DFT results

HSE gives the (010) monoclinic ordered Hf₀.₅Ti₀.₅O₂ surface (space group P2₁/m, no. 11) (5.8 Å film) a theoretical band gap of 5.86 eV. In experiments on Hf0.5Ti0.5O2 (orthorhombic, Pbcn), the optical gap is 3.42 eV (nanostructure, nanocrystalline sputtered film, allowed indirect transition, optical transmission).
GGA-PBE gives HgCr2S4 (space group I41/amd) a largest spin moment on one atom of 2.869 μB. When HgCr2S4 (Fd-3m) is measured, the ordered moment is 2.7 μB (for Cr, give or take 0.1, at 1.5 K, by neutron diffraction, on a powder).
GGA-PBEsol gives an In substitutional in hcp aluminum (1.39% In) (remark: doubtful) a density of states within about 0.4 eV of the Fermi level of 0.479 states/eV per atom.
GGA-PBEsol predicts that tetragonal AgBiBr₆CsRb (space group P4mm, no. 99) has an energy of formation of -1.18 eV per atom.
GGA-PBE gives the (11-20) rhombohedral CGeSiSn surface (space group R3m, no. 160) (3.8 Å film) a theoretical band gap of 0.84 eV.
GGA-PBE predicts that As on the Pb site (next to 1 C) in a sheet of C₃Pb₃Si₂ (16.7% As) (remark: doubtful) has a work function of 3.92 eV.
MACE-MPA-0 (machine-learned potential) predicts that Sn on the Bi site in rhombohedral BiLi₂NbO₆ (space group R-3, no. 148) (1 in 4) has a substitution energy of -1.41 eV.
r²SCAN predicts that Al on the Zn site (site 3 of 3) in trigonal Cd₂MgO₆Zn₃ (space group P3m1, no. 156) (16.7% Al) has a theoretical gap between filled and empty levels of 0.000 eV.
GGA-PBEsol predicts that orthorhombic ordered TiSi₀.₅Ge₀.₅ (space group Cmmm, no. 65) has a density of states within about 0.4 eV of the Fermi level of 0.627 states/eV per atom.
DFT-LDA predicts that a (110) film of TiAl (about 8 Å thick ({100} on the underlying cubic axes)) has a density of states within about 0.2 eV of the Fermi level of 1.119 states/eV per atom.
DFT-LDA predicts that α-cristobalite SiO2 (space group P41212) (remark: doubtful: it includes the strain energy of another functional's geometry) has an energy of formation of -3.14 eV per atom. When it is measured, the formation enthalpy is -909.5 kJ/mol (α-cristobalite, 298 K).
r²SCAN predicts that Pb on the Cu site in rhombohedral Cu₃InO₂ (space group R-3m, no. 166) (8.33% Pb) has a density of states within about 0.4 eV of the Fermi level of 0.172 states/eV per atom.
GGA-PBE gives the (111) surface of PdCd3 (space group Pm-3m) (9.6 Å film) (remark: doubtful: the k-mesh, or the interpolation on it, may be too coarse) a density of states within about 0.2 eV of the Fermi level of 0.512 states/eV per atom.
GGA-PBE gives the (11-20) trigonal Ag₂BaS₂ surface (space group P-3m1, no. 164) (8.8 Å film) a mean distance to the nearest neighbour of 2.665 Å, a distance between the film's outermost nuclei of 6.654 Å and a shortest distance between two atoms of 2.506 Å.
GGA-PBEsol gives a neutral Co vacancy in ZrTiCoSi2 (space group I-4m2) (25-atom cell) a density of states within about 0.4 eV of the Fermi level of 0.869 states/eV per atom.
GGA-PBE gives Ni2GeSi (space group Pmn21) a density of states within about 0.2 eV of the Fermi level of 0.310 states/eV per atom.